PdTiSi<sub>2</sub> (space group P2<sub>1</sub>/m), at 3 GPa
functional: optB88-vdW
volume: 15.1 Å³/atom

VW<sub>2</sub>Ti<sub>3</sub>N<sub>6</sub> (space group Amm2), at 6 GPa
functional: PET-OMat-S (machine-learned potential)
volume: 9.5 Å³/atom

tin ditelluride (SnTe<sub>2</sub>) (space group Fd-3m)
functional: DFT-LDA
volume: 30.7 Å³/atom

AlB<sub>3</sub>P<sub>4</sub> (space group Imm2)
functional: GFN1-xTB (tight binding)
volume: 18.8 Å³/atom

half-Heusler titanium cobalt antimonide, -3% biaxial strain in the (111) plane
functional: revPBE
volume: 16.8 Å³/atom

YTaO4 (space group P21), +1.6% biaxial strain in the (001) plane
functional: GGA-PBE
volume: 12.4 Å³/atom
observed: unstrained YTaO4 (P2/c): volume = 12.21 Å³/atom (diffraction)

InKP<sub>2</sub>S<sub>7</sub> (space group C2), +3% biaxial strain in the (010) plane
functional: GGA-PBEsol
volume: 25.8 Å³/atom
observed: unstrained InKP2S7 (C2): volume = 24.74 Å³/atom (diffraction)

Ti<sub>2</sub>CaSrO<sub>6</sub> (space group Imm2)
functional: GGA-PBE
volume: 11.9 Å³/atom

TaTiSi<sub>2</sub> (space group Pm), at 5 GPa
functional: GGA-PBE
volume: 14.9 Å³/atom

Hf<sub>2</sub>PbBaO<sub>6</sub> (space group Pm)
functional: GGA-PBEsol
volume: 14.2 Å³/atom

NiAs-type manganese monoselenide, +2% biaxial strain in the (0001) plane
functional: r2SCAN meta-GGA
volume: 20.3 Å³/atom
observed: unstrained MnSe (P63mc): volume = 24.70 Å³/atom (diffraction)

Cs2Se (space group P63/mmc), at 0.5 GPa
functional: PET-OMAD-S (machine-learned potential)
volume: 37.9 Å³/atom

AlPtMo<sub>3</sub>Nb<sub>3</sub> (space group Pmm2)
functional: PET-MAD-S 1.6 (machine-learned potential)
volume: 16.3 Å³/atom

CoIr (space group R-3m), +2.4% uniaxial strain along [11-20]
functional: PET-OMat-S (machine-learned potential)
volume: 13.1 Å³/atom

Al2TaNbS8 (space group C2), +1.5% biaxial strain in the (001) plane
functional: MACE-MPA-0 (machine-learned potential)
volume: 28.4 Å³/atom

cubic lead(II) titanate (space group Pm-3m)
functional: GGA-PBE
volume: 12.5 Å³/atom
observed: PbTiO3 (P4mm): volume = 12.67 Å³/atom (158 K, diffraction)

TiSnPb<sub>2</sub>O<sub>6</sub> (space group P4/mmm), at 9 GPa
functional: GGA-PBEsol
volume: 12.2 Å³/atom

Zn<sub>3</sub>MgHg<sub>2</sub>Se<sub>6</sub> (space group Cc)
functional: GGA-PBE
volume: 26.7 Å³/atom

CuAu-ordered Ga2AsSb (space group P-4m2)
functional: MACE-MPA-0 (machine-learned potential)
volume: 26.7 Å³/atom

Ti<sub>2</sub>CaPbO<sub>6</sub> (space group I-42m)
functional: MACE-MPA-0 (machine-learned potential)
volume: 12.1 Å³/atom

K2TeO3 (space group P-3), -3% biaxial strain in the (0001) plane
functional: PET-OMat-S+D3(BJ) (machine-learned potential)
volume: 19.3 Å³/atom
observed: unstrained K2TeO3 (P-3): volume = 20.11 Å³/atom (diffraction)

Ta<sub>3</sub>Al<sub>3</sub>N<sub>8</sub> (space group P-6), at 15 GPa
functional: DFT-LDA
volume: 12.5 Å³/atom

NbTi<sub>2</sub>CN<sub>2</sub> (space group P-3m1), -3% biaxial strain in the (0001) plane
functional: GGA-PBEsol
volume: 9.6 Å³/atom

Ti<sub>5</sub>SiC<sub>6</sub> (space group P31m)
functional: GGA-PBEsol
volume: 11.5 Å³/atom